Relaxed structures from a DFT study of interstitial Mn in MgAl2O4 (Fd-3m)

They can include metastable forms and reference structures, such as a clean host or a free molecule. Learned potentials proposed many of the starting structures, and made any amorphous part.

A periodic cell (Al24Mg12MnO48, charge -1, net moment 4 μB), relaxed in DD-RSH-CAM with forces of up to 0.16 eV/Å left:
85
Lattice="-8.0847 -4.0424 4.0424 -4.0424 4.0424 8.0847 -4.0424 8.0847 -4.0424" pbc="T T T"
Al -4.039 6.037 -2.051
Al -6.049 8.024 -2.076
O -5.903 6.11 -1.993
O -4.115 6.144 -0.151
O -5.958 7.823 -0.232
Al -5.999 5.994 -0.101
Al -1.998 2.012 -0.007
O -9.968 4.002 -0.032
Al -8.063 4.06 0.002
O -7.833 5.914 -0.048
O -3.906 1.902 0.107
O -6.125 4.111 0.051
Mg -6.443 9.28 0.86
Mg -7.058 0.999 1.052
Mg -11.12 5.108 1.072
O -6.06 5.888 1.802
O -3.919 0.102 1.889
O -10.239 1.939 1.933
O -2.097 1.872 1.876
Al -5.986 4.082 1.926
O -7.939 4.212 1.865
Al -7.942 6.203 1.852
Al -10.102 -0.005 2.043
Al -3.99 2.019 2.017
O -8.239 -0.118 2.104
O -5.92 2.233 2.058
O -12.247 3.861 2.085
O -4.073 3.916 2.113
O -7.425 7.987 2.221
Al -10.462 7.625 2.305
O -11.072 6.087 2.735
Mg -5.075 -1.035 3.04
Mg -9.173 3.167 2.958
Mg -5.143 7.065 3.041
O -6.285 0.358 3.754
O -5.916 4.006 3.813
O -8.177 -1.875 3.915
O -9.989 -0.118 3.913
O -3.989 2.146 3.916
Al -6.311 2.21 3.872
O -8.183 6.154 3.905
Al -8.1 0.058 3.968
Al -12.17 4.018 4.021
Al -3.983 4.043 4.018
Al -7.963 8.082 4.016
O -8.116 2.021 4.082
O -9.967 7.88 4.068
O -7.975 9.966 4.147
O -10.285 4.163 4.218
Al -9.993 5.995 4.182
O -6.094 8.215 4.279
O -12.652 5.757 4.457
Mg -11.075 1.024 5.047
Mg -7.034 5.01 5.053
Mg -11.137 9.075 5.072
Mn -4.829 0.679 5.202
O -6.239 2.277 5.733
O -8.045 0.223 5.887
O -3.91 4.178 5.943
O -7.938 8.167 5.945
Al -8.085 2.104 6.019
O -10.3 5.931 5.973
Al -10.175 4.009 6.126
O -12.021 4.091 6.056
Al -14.143 8.116 6.118
O -9.989 2.148 6.195
O -8.269 3.999 6.176
Al -12.201 6.04 6.175
O -5.941 6.146 6.183
O -12.248 7.956 6.195
O -14.088 6.289 6.383
Mg -9.068 7.037 7.041
Mg -9.011 -1.106 7.056
Mg -5.04 3.054 7.055
O -8.16 2.145 7.94
O -9.983 3.919 8.011
O -12.227 6.196 8.04
Al -10.089 2.002 8.082
Al -8.085 4.05 8.083
O -10.167 0.115 8.2
O -12.003 1.9 8.187
O -6.174 4.147 8.171
Al -14.146 6.102 8.169
O -10.211 1.909 9.98
Al -12.125 2.027 10.087

A periodic cell (Al24Mg12MnO48, charge -2, net moment 3 μB), relaxed in DD-RSH-CAM with forces of up to 0.17 eV/Å left:
85
Lattice="-8.0847 -4.0424 4.0424 -4.0424 4.0424 8.0847 -4.0424 8.0847 -4.0424" pbc="T T T"
Al -5.925 8.101 -2.071
Al -3.99 6.076 -2.017
O -5.874 6.198 -1.91
Mn -8.904 5.411 -0.78
O -5.762 8.056 -0.185
O -4.088 6.204 -0.123
Al -1.978 2.049 -0.004
Al -6.04 6.192 -0.021
O -3.883 1.935 0.123
O -6.07 4.234 0.145
O -7.837 6.784 0.138
Al -7.861 3.701 0.398
Mg -10.966 5.083 0.948
Mg -7.172 8.811 0.906
Mg -7.093 1.137 1.11
O -3.702 0.089 1.824
O -10.185 1.934 1.88
O -2.063 1.954 1.901
O -7.358 3.019 1.897
O -6.122 6.01 1.894
Al -8.321 6.173 1.873
Al -10.085 0.042 2.034
Al -3.929 1.975 2.056
O -12.134 3.932 2.074
O -4.189 3.879 2.123
Al -6 4.208 2.058
O -8.208 -0.062 2.175
O -5.644 1.505 2.343
O -10.166 6.33 2.26
O -8.305 8.034 2.27
Mg -5.244 -0.347 2.841
Mg -8.989 3.114 2.983
Mg -5.045 7.157 3.034
O -8.2 -1.863 3.937
O -5.942 3.926 3.903
O -9.995 -0.081 3.954
O -4.078 2.16 4.009
Al -12.025 4.05 4.001
Al -4.067 4.061 4.02
O -8.251 6.229 4.036
Al -8.116 0.038 4.124
Al -6.065 2.011 4.092
O -11.977 5.908 4.141
Al -10.112 6.109 4.096
O -10.05 8.029 4.057
Al -8.136 8.077 4.109
O -7.993 1.944 4.235
O -10.157 4.176 4.184
O -6.198 8.18 4.183
O -8.022 9.924 4.193
O -6.273 0.148 4.356
Mg -7.067 5.091 5.049
Mg -11.105 1.04 5.079
Mg -11.195 9.146 5.136
O -12.486 7.845 5.812
O -11.975 4.144 5.927
O -3.99 4.199 5.855
O -8.055 0.207 6.048
O -6.201 1.985 6.011
Al -12.193 6.027 5.991
O -10.246 5.992 5.991
O -7.931 8.217 6.012
Al -8.112 2.082 6.094
Al -10.104 4.097 6.092
O -14.131 5.949 6.065
Al -6.155 0.084 6.207
O -10.014 2.195 6.21
O -8.19 3.986 6.196
O -5.934 6.218 6.176
Mg -4.962 3.048 7.091
Mg -9.058 7.091 7.081
Mg -9.066 -1.003 7.152
O -14.435 7.784 7.709
O -12.319 6.08 7.842
O -8.214 2.198 7.978
O -9.986 4.013 7.988
Al -14.236 6.003 8.012
O -10.311 0.151 8.13
Al -10.127 2.1 8.099
Al -8.027 4.08 8.074
O -6.086 4.208 8.144
O -12.039 1.961 8.178
Al -10.265 -0.315 9.941
O -10.25 2.113 9.958
Al -12.116 2.079 10.111

A periodic cell (Al24Mg12MnO48, charge -3, net moment 2 μB), relaxed in DD-RSH-CAM with forces of up to 0.16 eV/Å left:
85
Lattice="-8.0847 -4.0424 4.0424 -4.0424 4.0424 8.0847 -4.0424 8.0847 -4.0424" pbc="T T T"
Al -5.907 8.108 -2.07
Al -3.966 6.087 -2.006
O -5.819 6.238 -1.977
Mn -8.801 5.378 -0.741
O -4.039 6.202 -0.153
O -5.8 8 -0.191
Al -6.28 6.118 -0.136
Al -1.95 2.046 0.002
O -3.825 1.909 0.117
O -8.012 6.974 0.13
Al -7.646 3.733 0.227
O -5.822 3.946 0.212
Mg -7.21 8.782 0.908
Mg -10.943 5.078 0.966
Mg -7.105 1.188 1.106
O -3.704 0.108 1.824
O -6.179 5.932 1.8
Al -8.431 6.172 1.758
O -10.157 1.935 1.861
O -2.042 1.957 1.915
O -7.411 3.12 1.857
Al -10.068 0.048 2.019
Al -5.931 4.134 2.021
Al -3.912 1.975 2.062
O -12.117 3.954 2.081
O -8.195 -0.046 2.174
O -4.116 3.881 2.177
O -5.654 1.556 2.338
O -10.243 6.388 2.279
O -8.329 8.011 2.313
Mg -5.26 -0.363 2.844
Mg -9.005 3.176 2.935
Mg -5.103 7.093 2.981
O -8.175 -1.853 3.941
O -5.932 3.928 3.893
O -9.98 -0.082 3.952
O -4.09 2.155 4.029
Al -12.054 4.005 4.006
Al -4.056 4.059 4.037
Al -8.122 0.065 4.127
Al -6.068 2.021 4.102
O -12.013 5.872 4.145
Al -10.133 6.105 4.112
O -10.078 8.053 4.09
Al -8.142 8.076 4.13
O -8.005 1.982 4.229
O -10.17 4.176 4.199
O -8.292 6.248 4.179
O -6.179 8.168 4.169
O -7.987 9.931 4.188
O -6.303 0.181 4.361
Mg -7.058 5.078 5.05
Mg -11.117 1.038 5.059
Mg -11.212 9.143 5.247
O -12.526 7.803 5.78
O -12.008 4.112 5.932
O -3.991 4.204 5.874
O -6.208 2.007 6.024
Al -12.23 5.999 5.976
O -10.288 5.97 5.997
O -7.896 8.233 6.007
O -8.084 0.239 6.053
Al -8.129 2.099 6.102
Al -10.13 4.09 6.098
O -14.163 5.94 6.078
Al -6.183 0.121 6.242
O -10.025 2.199 6.224
O -8.192 3.992 6.212
O -5.918 6.217 6.177
Mg -8.959 6.987 6.993
Mg -4.954 3.038 7.109
Mg -9.059 -0.984 7.182
O -14.387 7.814 7.717
O -12.301 6.105 7.817
O -8.214 2.201 8
O -9.99 4.021 8.002
Al -14.209 6.019 8.015
O -10.316 0.169 8.15
Al -10.125 2.108 8.12
Al -8.013 4.074 8.088
O -6.058 4.211 8.149
O -12.049 1.968 8.187
Al -10.265 -0.292 9.964
O -10.245 2.114 9.987
Al -12.104 2.092 10.119

A periodic cell (Al24Mg12MnO48, charge -3, net moment 4 μB), relaxed in DD-RSH-CAM with forces of up to 0.17 eV/Å left:
85
Lattice="-8.0847 -4.0424 4.0424 -4.0424 4.0424 8.0847 -4.0424 8.0847 -4.0424" pbc="T T T"
Al -5.87 8.145 -2.087
Al -3.97 6.078 -2.013
O -5.796 6.291 -2.026
Mn -8.899 5.413 -0.719
Al -6.425 6.21 -0.223
O -3.953 6.189 -0.178
O -5.794 7.994 -0.198
Al -1.928 2.06 -0.003
O -3.775 1.921 0.105
O -8.041 7.075 0.149
O -5.907 3.54 0.331
Al -7.677 3.718 0.275
Mg -7.217 8.797 0.9
Mg -10.932 5.074 0.981
Mg -7.077 1.264 1.085
O -6.235 5.861 1.745
O -3.693 0.156 1.827
O -10.174 1.897 1.838
Al -8.434 6.221 1.788
O -2.013 1.981 1.923
Al -10.062 0.031 2.004
Al -3.89 2.018 2.049
O -7.555 3.197 1.966
Al -5.957 4.035 2.035
O -12.086 3.961 2.082
O -8.175 -0.019 2.165
O -4.112 3.909 2.177
O -10.252 6.402 2.29
O -8.342 8.052 2.32
O -5.66 1.649 2.359
Mg -5.267 -0.268 2.817
Mg -5.125 7.051 2.942
Mg -9.098 3.052 3.011
O -8.154 -1.84 3.936
O -9.963 -0.077 3.948
O -5.926 3.934 3.906
O -4.073 2.183 4.033
Al -12.044 3.977 4.002
Al -4.052 4.091 4.032
O -8.274 6.197 4.027
Al -8.111 0.073 4.133
Al -6.061 2.045 4.141
O -12.007 5.829 4.136
Al -10.145 6.094 4.1
O -10.066 8.039 4.113
Al -8.144 8.067 4.122
O -6.19 8.136 4.149
O -10.156 4.167 4.195
O -7.981 9.918 4.187
O -8.015 1.974 4.269
O -6.299 0.205 4.36
Mg -7.059 5.086 5.035
Mg -11.092 1.035 5.074
Mg -11.209 9.13 5.287
O -12.527 7.741 5.708
O -12.001 4.089 5.934
O -3.978 4.218 5.868
Al -14.307 7.733 5.894
O -6.199 2.022 6.042
O -10.27 5.948 5.967
Al -12.218 5.973 5.972
O -7.909 8.188 5.991
O -8.068 0.241 6.076
Al -8.115 2.101 6.127
Al -10.12 4.087 6.101
O -14.165 5.907 6.07
O -10.008 2.209 6.237
O -8.18 4.004 6.211
O -5.903 6.222 6.163
Al -6.183 0.133 6.257
Mg -8.973 6.956 7.001
Mg -4.93 3.05 7.12
Mg -9.028 -0.969 7.227
O -14.408 7.793 7.693
O -12.329 6.101 7.818
O -8.196 2.219 8.009
O -9.967 4.044 8.01
Al -14.212 5.994 8
O -10.315 0.192 8.148
Al -10.108 2.126 8.127
Al -7.987 4.093 8.088
O -6.032 4.23 8.149
O -12.042 1.984 8.185
O -10.229 2.167 9.995
Al -12.092 2.112 10.112

A periodic cell (Al24Mg12MnO48, charge +5, net moment 4 μB), relaxed in DD-RSH-CAM with forces of up to 0.20 eV/Å left:
85
Lattice="-8.0847 -4.0424 4.0424 -4.0424 4.0424 8.0847 -4.0424 8.0847 -4.0424" pbc="T T T"
Al -2.059 4.074 -1.992
Al -4.064 6.099 -2.005
O -6.033 6.197 -1.947
O -9.96 3.928 -0.077
O -4.202 6.247 -0.12
O -6.199 7.974 -0.135
Al -2.086 2.07 0.039
Al -8.06 3.941 0.028
Al -6.031 6.069 0.021
O -6.21 4.208 0.109
O -7.991 6.21 0.06
O -4.008 1.901 0.164
Mg -11.102 5.078 1.015
Mg -7.041 0.997 1.053
Mg -7.666 9.895 1.849
O -10.264 1.935 1.907
O -2.192 1.947 1.934
O -7.974 4.181 1.871
O -6.194 5.95 1.898
O -8.17 8.007 1.867
Al -2.01 0.067 2.037
Al -4.066 2.088 2.013
Al -6.066 4.067 2.032
Al -8.077 6.032 2.043
O -9.952 6.175 2.12
Mg -4.352 -1.84 2.169
O -8.224 -0.106 2.158
O -3.986 0.094 2.16
O -5.937 2.181 2.153
O -4.128 3.945 2.223
O -12.294 3.955 2.151
Mg -9.084 3.026 3.012
Mg -5.108 7.134 2.997
O -9.871 7.939 3.826
O -8.229 -1.918 3.913
O -10.036 -0.099 3.939
O -8.146 6.219 3.887
Al -8.16 -0.017 4.033
Mn -4.055 0.004 4.037
O -4.149 1.908 3.985
Al -6.106 2.041 4.024
O -5.92 3.913 3.961
Al -12.06 4.079 4.039
Al -10.078 6.05 4.007
O -7.969 9.982 3.978
O -7.943 1.862 4.138
O -10.184 4.169 4.13
Al -4.085 4.177 4.068
Al -8.045 8.062 4.145
O -5.96 0.126 4.16
O -12.001 5.975 4.158
O -6.191 8.216 4.187
Mg -10.936 8.949 4.917
Mg -11.155 1.043 5.041
Mg -7.088 5.061 5.031
O -7.952 0.108 5.932
O -11.99 4.138 5.916
O -10.209 5.974 5.916
Al -6.095 -0.043 6.04
O -6.142 1.908 5.976
Al -8.074 2.011 6.013
O -3.937 3.964 5.95
Al -10.093 4.066 6.009
O -8.021 8.256 5.968
O -9.962 2.129 6.148
Al -12.101 5.988 6.052
O -8.179 3.895 6.164
O -13.939 6.215 6.217
O -6.014 6.175 6.209
Al -14.132 8.013 6.161
O -12.241 8.206 6.22
Mg -9.125 -1.004 7.106
Mg -9.132 7.089 7.09
Mg -5.249 3.157 7.208
Al -10.169 2.097 7.939
O -10.003 3.934 7.942
Al -8.141 4.098 7.989
O -12.188 6.164 7.958
Al -14.085 6.058 8.145
O -12.055 1.963 8.244
O -8.227 2.172 8.153
O -10.227 0.254 8.307
O -6.312 4.219 8.287
O -10.326 1.835 10.003
Al -12.271 2.081 10.122

A periodic cell (Al24Mg12MnO48, charge -3, net moment 4 μB), relaxed in DD-RSH-CAM with forces of up to 0.10 eV/Å left:
85
Lattice="-8.0847 -4.0424 4.0424 -4.0424 4.0424 8.0847 -4.0424 8.0847 -4.0424" pbc="T T T"
Al -5.894 8.113 -2.058
Al -3.975 6.068 -2.011
O -5.825 6.228 -1.966
Mn -8.953 5.426 -0.721
O -4.026 6.179 -0.15
O -5.775 7.989 -0.185
Al -6.254 6.128 -0.136
Al -1.947 2.059 0.025
O -3.833 1.931 0.139
Al -7.655 3.72 0.183
O -5.838 4.075 0.203
O -7.966 6.981 0.172
Mg -7.211 8.768 0.898
Mg -10.944 5.071 0.997
Mg -7.104 1.177 1.103
O -3.686 0.131 1.841
O -7.401 3.105 1.821
O -6.239 5.95 1.842
Al -8.389 6.204 1.842
O -10.164 1.918 1.855
O -2.026 1.979 1.944
Al -10.07 0.038 2.024
Al -5.955 4.154 2.024
Al -3.897 2.002 2.077
O -12.108 3.925 2.073
O -8.201 -0.039 2.183
O -4.144 3.903 2.174
O -5.65 1.577 2.34
O -10.232 6.397 2.283
O -8.342 8.061 2.317
Mg -5.232 -0.296 2.853
Mg -8.996 3.15 2.913
Mg -5.106 7.106 2.984
O -5.951 3.939 3.892
O -8.174 -1.85 3.95
O -9.978 -0.078 3.96
O -4.089 2.171 4.034
Al -12.022 3.968 3.993
Al -4.082 4.09 4.035
O -8.263 6.214 4.036
Al -8.118 0.064 4.139
Al -6.071 2.032 4.113
O -11.972 5.788 4.102
Al -10.129 6.089 4.096
O -10.069 8.037 4.113
Al -8.154 8.078 4.124
O -7.997 1.983 4.232
O -10.131 4.144 4.193
O -6.187 8.16 4.176
O -7.995 9.924 4.199
O -6.294 0.188 4.365
Mg -11.094 1.037 5.081
Mg -7.064 5.093 5.052
Mg -11.257 9.098 5.295
O -12.576 7.668 5.53
O -11.986 4.087 5.925
O -3.997 4.206 5.871
Al -12.227 5.949 5.937
Al -14.323 7.713 5.872
O -6.208 2.017 6.031
O -10.25 5.955 5.977
O -7.903 8.198 5.996
O -8.071 0.243 6.068
Al -8.118 2.103 6.116
Al -10.105 4.084 6.092
O -14.179 5.884 6.08
O -10.01 2.207 6.23
O -8.178 4.001 6.219
O -5.924 6.218 6.189
Al -6.179 0.126 6.253
Mg -8.987 7.017 7.031
Mg -4.953 3.046 7.125
Mg -9.016 -0.953 7.28
O -14.409 7.786 7.68
O -12.299 6.081 7.782
O -8.212 2.21 8.008
O -9.98 4.032 8.001
Al -14.214 5.997 8.006
O -10.366 0.205 8.123
Al -10.127 2.122 8.127
Al -8.005 4.081 8.1
O -12.065 1.995 8.201
O -6.056 4.226 8.166
O -10.251 2.173 9.998
Al -12.109 2.099 10.128

A periodic cell (Al24Mg12MnO48, charge -2, net moment 1 μB), relaxed in DD-RSH-CAM:
85
Lattice="-8.0847 -4.0424 4.0424 -4.0424 4.0424 8.0847 -4.0424 8.0847 -4.0424" pbc="T T T"
Al -5.919 8.113 -2.07
Al -3.999 6.059 -2.005
O -5.867 6.219 -1.945
Mn -8.928 5.405 -0.531
O -5.788 8.019 -0.184
Al -6.292 6.17 -0.114
O -4.071 6.181 -0.141
Al -1.954 2.046 -0.008
O -3.829 1.924 0.109
O -7.979 7.018 0.123
O -5.931 3.952 0.226
Al -7.741 3.74 0.292
Mg -7.186 8.837 0.897
Mg -10.991 5.08 0.998
Mg -7.107 1.161 1.082
O -3.712 0.133 1.812
O -6.282 5.938 1.835
Al -8.299 6.261 1.82
O -10.19 1.907 1.867
O -2.04 1.96 1.904
Al -10.075 0.022 2.01
Al -3.915 1.998 2.046
O -7.525 3.239 1.96
Al -5.957 4.101 2.046
O -12.128 3.926 2.083
O -8.188 -0.055 2.166
O -4.13 3.907 2.164
O -10.165 6.352 2.248
O -5.684 1.638 2.301
O -8.312 8.079 2.295
Mg -5.241 -0.353 2.819
Mg -9.071 3.015 3.027
Mg -5.095 7.089 2.984
O -8.171 -1.86 3.938
O -9.978 -0.085 3.941
O -5.921 3.924 3.908
O -8.246 6.186 3.945
O -4.085 2.163 4
Al -12.053 4 4.007
Al -4.041 4.062 4.04
Al -8.111 0.045 4.123
Al -6.061 2.024 4.104
O -11.991 5.869 4.13
Al -10.125 6.093 4.079
O -10.053 8.023 4.08
Al -8.135 8.081 4.106
O -8.004 1.944 4.249
O -10.164 4.157 4.165
O -6.186 8.171 4.158
O -7.994 9.944 4.196
O -6.286 0.177 4.328
Mg -7.063 5.08 5.029
Mg -11.105 1.031 5.064
Mg -11.226 9.139 5.218
O -12.458 7.798 5.824
O -11.994 4.117 5.931
O -3.966 4.203 5.877
O -6.202 1.995 6.018
Al -12.205 6.005 5.978
O -10.239 5.952 5.962
O -7.924 8.182 5.977
O -8.051 0.205 6.055
Al -8.111 2.079 6.109
Al -10.11 4.079 6.087
O -14.14 5.977 6.087
Al -6.163 0.107 6.216
O -10.008 2.192 6.214
O -8.186 3.988 6.194
O -5.919 6.207 6.164
Mg -9.004 7.006 7.036
Mg -4.958 3.042 7.092
Mg -9.058 -0.996 7.172
O -14.356 7.85 7.736
O -12.294 6.107 7.844
O -8.204 2.2 7.993
O -9.979 4.016 8
Al -14.217 6.026 8.007
Al -10.111 2.104 8.115
Al -8.008 4.081 8.073
O -6.063 4.208 8.148
O -10.286 0.169 8.152
O -12.031 1.967 8.184
Al -10.214 -0.241 9.971
O -10.22 2.081 9.996
Al -12.098 2.079 10.113

A periodic cell (Al24Mg12MnO48, charge -2, net moment 3 μB), relaxed in DD-RSH-CAM with forces of up to 0.10 eV/Å left:
85
Lattice="-8.0847 -4.0424 4.0424 -4.0424 4.0424 8.0847 -4.0424 8.0847 -4.0424" pbc="T T T"
Al -5.912 8.108 -2.066
Al -3.991 6.063 -2.016
O -5.848 6.211 -1.928
Mn -8.93 5.426 -0.77
O -5.76 8.035 -0.188
Al -6.098 6.162 -0.063
O -4.093 6.184 -0.117
Al -1.959 2.053 0.005
O -3.856 1.944 0.117
O -7.885 6.882 0.137
O -6.015 4.178 0.174
Al -7.848 3.73 0.354
Mg -7.189 8.788 0.888
Mg -10.966 5.06 0.971
Mg -7.107 1.158 1.102
O -3.695 0.131 1.824
Al -8.314 6.219 1.836
O -10.191 1.91 1.879
O -2.04 1.97 1.911
O -7.434 3.111 1.924
O -6.225 5.969 1.886
Al -10.084 0.027 2.033
Al -5.975 4.154 2.044
Al -3.908 2 2.053
O -12.116 3.921 2.078
O -4.161 3.903 2.142
O -8.205 -0.046 2.177
O -10.172 6.35 2.241
O -5.653 1.587 2.32
O -8.317 8.05 2.287
Mg -5.23 -0.307 2.823
Mg -9.034 3.063 2.996
Mg -5.078 7.124 3.007
O -8.173 -1.859 3.94
O -5.935 3.928 3.902
O -9.982 -0.082 3.957
O -4.077 2.164 4.009
Al -12.027 4.021 3.999
Al -4.062 4.079 4.028
O -8.255 6.196 3.988
Al -8.107 0.047 4.127
Al -6.059 2.025 4.105
O -11.977 5.867 4.123
Al -10.122 6.101 4.081
O -10.06 8.024 4.074
Al -8.147 8.067 4.112
O -7.998 1.95 4.244
O -10.152 4.16 4.179
O -6.201 8.159 4.181
O -8.012 9.919 4.197
O -6.267 0.17 4.339
Mg -7.062 5.094 5.046
Mg -11.094 1.039 5.08
Mg -11.226 9.135 5.206
O -12.52 7.769 5.751
O -11.981 4.122 5.929
O -3.975 4.2 5.868
Al -14.312 7.714 5.895
O -6.196 1.997 6.018
Al -12.195 5.996 5.977
O -10.246 5.974 5.978
O -7.931 8.193 6.001
O -8.05 0.212 6.053
Al -8.106 2.086 6.108
Al -10.102 4.09 6.094
O -14.15 5.904 6.08
Al -6.16 0.101 6.216
O -10.007 2.198 6.22
O -8.182 3.993 6.198
O -5.921 6.213 6.18
Mg -4.958 3.044 7.103
Mg -9.05 7.066 7.07
Mg -9.048 -0.986 7.185
O -14.403 7.779 7.714
O -12.313 6.088 7.841
O -8.206 2.207 7.987
O -9.977 4.031 7.992
Al -14.232 5.986 8.012
O -10.317 0.166 8.141
Al -10.116 2.113 8.114
Al -8.015 4.09 8.076
O -12.042 1.971 8.184
O -6.068 4.215 8.151
O -10.244 2.176 9.975
Al -12.103 2.091 10.117

A periodic cell (Al24Mg12MnO48, charge +5, net moment 2 μB), relaxed in HSE06 with forces of up to 0.18 eV/Å left:
85
Lattice="-8.0847 -4.0424 4.0424 -4.0424 4.0424 8.0847 -4.0424 8.0847 -4.0424" pbc="T T T"
Al -2.051 4.073 -1.994
Al -4.063 6.104 -2.021
O -6.04 6.203 -1.946
O -9.959 3.93 -0.069
O -4.196 6.245 -0.119
O -6.187 7.994 -0.118
Al -2.083 2.073 0.034
Al -8.058 3.943 0.03
Al -6.026 6.069 0.017
O -6.204 4.208 0.102
O -7.999 6.201 0.062
O -4.009 1.913 0.155
Mg -11.099 5.076 1.013
Mg -7.042 0.994 1.055
O -10.257 1.939 1.908
O -2.186 1.956 1.937
O -7.978 4.175 1.877
O -6.188 5.955 1.899
O -8.158 8.004 1.883
Mg -7.683 9.901 1.853
Al -2.007 0.072 2.04
Al -4.066 2.093 2.006
Al -6.066 4.069 2.03
Al -8.075 6.029 2.047
O -3.997 0.103 2.146
O -5.942 2.176 2.147
O -12.288 3.967 2.143
O -9.954 6.17 2.115
Mg -4.395 -1.828 2.174
O -8.217 -0.103 2.153
O -4.126 3.953 2.21
Mg -9.084 3.023 3.015
Mg -5.101 7.133 2.995
O -9.872 7.941 3.83
O -8.219 -1.922 3.923
O -10.035 -0.096 3.942
O -8.139 6.21 3.896
Al -8.144 -0.02 4.032
Mn -4.05 0.01 4.039
O -4.142 1.935 3.979
Al -6.113 2.046 4.02
O -5.935 3.917 3.96
Al -12.074 4.083 4.041
Al -10.073 6.045 4.009
O -7.981 9.993 3.996
O -5.968 0.115 4.144
O -7.948 1.866 4.137
O -10.183 4.163 4.129
Al -4.097 4.155 4.064
Al -8.042 8.058 4.14
O -11.997 5.983 4.152
O -6.186 8.213 4.178
Mg -10.939 8.949 4.927
Mg -11.155 1.046 5.035
Mg -7.085 5.059 5.039
O -7.952 0.102 5.939
O -11.993 4.139 5.92
O -10.199 5.979 5.919
Al -6.095 -0.047 6.042
O -6.126 1.903 5.976
Al -8.074 2.009 6.023
O -3.951 3.959 5.95
Al -10.096 4.064 6.014
O -8.019 8.253 5.972
O -9.965 2.122 6.143
Al -12.098 6.009 6.051
O -8.174 3.896 6.164
O -13.945 6.207 6.205
O -6.009 6.171 6.206
Al -14.145 8.022 6.161
O -12.237 8.185 6.214
Mg -9.117 -1.006 7.101
Mg -9.128 7.094 7.088
Mg -5.256 3.163 7.211
Al -10.178 2.093 7.943
O -10.006 3.939 7.951
Al -8.144 4.101 8.001
O -12.182 6.157 7.962
Al -14.079 6.057 8.139
O -12.057 1.957 8.234
O -8.227 2.161 8.157
O -10.231 0.228 8.284
O -6.312 4.221 8.292
O -10.339 1.823 10.015
Al -12.247 2.071 10.124

A periodic cell (Al24Mg12MnO48, charge -3, net moment 4 μB), relaxed in HSE06 with forces of up to 0.18 eV/Å left:
85
Lattice="-8.0847 -4.0424 4.0424 -4.0424 4.0424 8.0847 -4.0424 8.0847 -4.0424" pbc="T T T"
Al -5.871 8.148 -2.086
Al -3.976 6.066 -2.014
O -5.807 6.282 -2.039
Mn -8.876 5.434 -0.681
Al -6.424 6.204 -0.226
O -3.995 6.168 -0.166
O -5.795 8.005 -0.195
Al -1.927 2.061 0.001
O -3.784 1.928 0.11
O -8.034 7.095 0.148
Al -7.711 3.749 0.243
O -5.918 3.574 0.304
Mg -7.216 8.81 0.898
Mg -10.924 5.078 0.984
Mg -7.083 1.269 1.077
O -3.696 0.149 1.834
O -10.17 1.898 1.849
O -6.268 5.871 1.76
Al -8.411 6.207 1.789
O -2.005 1.99 1.927
Al -10.058 0.028 2.007
O -7.572 3.214 1.954
Al -5.971 4.042 2.025
Al -3.891 2.026 2.051
O -12.081 3.952 2.079
O -8.163 -0.021 2.164
O -4.113 3.922 2.167
O -5.671 1.663 2.343
O -10.251 6.389 2.282
O -8.331 8.062 2.32
Mg -5.283 -0.287 2.8
Mg -5.139 7.04 2.936
Mg -9.1 3.057 3.009
O -8.144 -1.845 3.941
O -9.963 -0.072 3.949
O -5.93 3.943 3.908
O -4.071 2.189 4.03
Al -12.048 3.969 4.003
Al -4.051 4.093 4.033
O -8.265 6.179 4.017
Al -8.104 0.073 4.135
Al -6.059 2.049 4.136
O -12.011 5.825 4.13
Al -10.144 6.087 4.097
O -10.067 8.031 4.119
Al -8.14 8.06 4.122
O -10.156 4.151 4.193
O -6.184 8.126 4.151
O -7.984 9.918 4.187
O -8.012 1.981 4.261
O -6.288 0.199 4.357
Mg -7.052 5.081 5.038
Mg -11.092 1.033 5.076
Mg -11.213 9.133 5.296
O -12.5 7.741 5.707
O -12.007 4.076 5.938
O -3.979 4.22 5.876
Al -14.288 7.767 5.907
O -6.192 2.03 6.046
O -10.27 5.942 5.972
Al -12.223 5.964 5.972
O -7.913 8.177 5.995
O -8.068 0.238 6.079
Al -8.111 2.102 6.127
Al -10.119 4.081 6.105
O -14.172 5.918 6.068
O -10.01 2.202 6.231
O -8.177 4.01 6.212
O -5.906 6.216 6.165
Al -6.172 0.132 6.257
Mg -8.974 6.949 6.996
Mg -4.919 3.05 7.121
Mg -9.026 -0.971 7.229
O -14.409 7.803 7.716
O -12.33 6.091 7.821
O -8.192 2.211 8.018
O -9.971 4.045 8.021
Al -14.21 5.992 8.004
O -10.304 0.193 8.142
Al -10.108 2.121 8.128
Al -7.985 4.091 8.092
O -6.027 4.228 8.144
O -12.046 1.988 8.177
O -10.222 2.14 9.998
Al -12.088 2.104 10.112
